First-principles data

ScPdAg2 (Pmmn)
functional: r²SCAN
shear modulus: 41.5 GPa
Young's modulus: 111 GPa
Poisson ratio: 0.34
density: 8.85 g/cm³
hydrostatic bulk modulus: 116 GPa
universal anisotropy index: 0.79

Ti2CoPt2CuAl2 (P-4m2)
functional: r²SCAN
electrons per atom (filled shells, Cu 3d): 9.7
band centre from the Fermi level (filled shells, Cu 3d): -3.45 eV
electrons per atom (filled shells, Al 3p): 2.7
band centre from the Fermi level (filled shells, Al 3p): -3.90 eV

Pt₂Cu₂ZnGa₂ (C2/m, No. 12)
functional: r²SCAN
field gradient Vzz (Cu): -2.62 ×10²¹ V/m²
field gradient's asymmetry (Cu): 0.85
quadrupole coupling size (Cu): 13.9 MHz
highest NQR line (Cu): 7.77 MHz
field gradient Vzz (Zn): -4.30 ×10²¹ V/m²
field gradient's asymmetry (Zn): 0.72

VS₂ (P6₃mc, No. 186)
functional: r2SCAN+rVV10
shear modulus: 29.9 GPa
Young's modulus: 74.3 GPa
Poisson ratio: 0.24
density: 3.62 g/cm³
hydrostatic bulk modulus: 34.2 GPa
universal anisotropy index: 5.5

Mg₂AgAu (P4/mmm, No. 123)
functional: r²SCAN
plasma frequency: 8.23 eV
rms Fermi velocity: 13.1 ×10⁵ m/s
resistivity times mean free path: 9.77 ×10⁻¹⁶ Ω m²
lowest plasma frequency: 8.12 eV
highest plasma frequency: 8.28 eV
resistivity times mean free path along best axis: 9.60 ×10⁻¹⁶ Ω m²

Na₂MgI₂Br₂ (Cmmm, No. 65)
functional: r2SCAN+rVV10
volume: 30.6 Å³/atom

Sc₄PtIn₃ (P4/mmm, No. 123)
functional: r²SCAN
states at the Fermi level per eV per atom of its element (Sc 3d): 0.92
states at the Fermi level per eV per atom of its element (Pt 5d): 0.25
states at the Fermi level per eV per atom of its element (In 5s): 0.032
states at the Fermi level per eV per atom of its element (In 5p): 0.25

Ag₂Cu(NO₃)₄ (P1̄, No. 2)
functional: HSE
calculated band gap: 3.35 eV

Y2Ni5P3 (Cmc21)
functional: r²SCAN
mean Bader basin volume (Y): 14.7 Å³
mean Bader basin volume (Ni): 13.1 Å³
mean Bader basin volume (P): 16.5 Å³

Li₃FeO₄ (P2/c, No. 13)
functional: r2SCAN+U
electron density of states mass: 10 m_e
effective density of conduction states at 300 K: 8e+20 per cm³
distance to the next conduction band of its spin: 0.06 eV
hole mass: 2.6 m_e
hole density of states mass: 3.9 m_e
effective density of valence states at 300 K: 2e+20 per cm³

Lu2TlC (P63/mmc)
functional: r²SCAN
electrons per atom (filled shells, Lu 5d): 1.9
electrons per atom (filled shells, Lu 4f): 14
band centre from the Fermi level (filled shells, Lu 4f): -4.03 eV
electrons per atom (filled shells, Tl 6s): 1.4
band centre from the Fermi level (filled shells, Tl 6s): -6.05 eV
electrons per atom (filled shells, Tl 6p): 2.1

Ni₇GaSi₂ (I4/mmm, No. 139)
functional: r²SCAN
interband ε2 (0.5 eV): 136
interband ε2 (0.75 eV): 55
interband ε2 (1 eV): 57
interband ε2 (1.25 eV): 39
interband ε2 (1.5 eV): 31
interband ε2 (2 eV): 17

SrTiO₃ (P2₁/m, No. 11)
functional: r²SCAN
bulk modulus: 77 GPa
expt.: SrTiO3 (Pm-3m): bulk modulus = 176 GPa

Cu3Au-type La₃In
functional: r²SCAN
unscreened plasma energy of free electrons: 3.52 eV
lowest plasmon: 9.64 eV
plasmonic quality −ε1/ε2 at 633 nm: 0.50
sunlight absorbed by an opaque piece: 35 %
daylight through a 10 nm film: 21 %
mean interband ε2 from 800 to 2500 nm: 43

FeNbSe₃ (P2₁/m, No. 11)
functional: r2SCAN+rVV10
mean Bader charge (Fe): 0.62 e
mean Bader charge (Nb): 1.58 e
mean Bader charge (Se): -0.73 e

Th₆Sb₃AsP₂ (C2/m, No. 12)
functional: r2SCAN+rVV10
states at the Fermi level per eV per atom of its element (P 3p): 0.037

La₃Bi₂Se (Immm, No. 71)
functional: r2SCAN+rVV10
colour CIELAB (L*): 65
colour CIELAB (a*): 1
colour CIELAB (b*): -2
colour CIELAB (C*): 3

AgBiSe2 (P-3m1)
functional: r2SCAN+rVV10
volume: 24.8 Å³/atom
expt.: AgBiSe2 (R-3m): volume = 24.77 Å³/atom (diffraction)

Ca₂AgO₂(AsO₄) (Cmc2₁, No. 36)
functional: r²SCAN
mean Bader basin volume (Ag): 16.5 Å³
mean Bader basin volume (Ca): 12.2 Å³
mean Bader basin volume (As): 8.0 Å³
mean Bader basin volume (O): 16.0 Å³

NbV2Pt9 (P4/mmm)
functional: r²SCAN
net magnetic moment: 0.30 μB/atom

Tm₂Ni₁₂P₇ (P6̄, No. 174)
functional: r²SCAN
plasma frequency: 1.89 eV
rms Fermi velocity: 1.84 ×10⁵ m/s
resistivity times mean free path: 28.7 ×10⁻¹⁶ Ω m²
lowest plasma frequency: 1.16 eV
highest plasma frequency: 2.83 eV
resistivity times mean free path along best axis: 14.0 ×10⁻¹⁶ Ω m²

PbZrO₃ (Imma, No. 74)
functional: r²SCAN
distance to the next valence band: 0.80 eV

CaNiPd (Imma, No. 74)
functional: r²SCAN
magnetisation: 0.057 T
spin polarisation at Fermi level: -14 %

MnVI6 (C2/m)
functional: r2SCAN+U+rVV10
resistivity times mean free path along worst axis: 77.0 ×10⁻¹⁶ Ω m²
spin polarisation of current: 94 %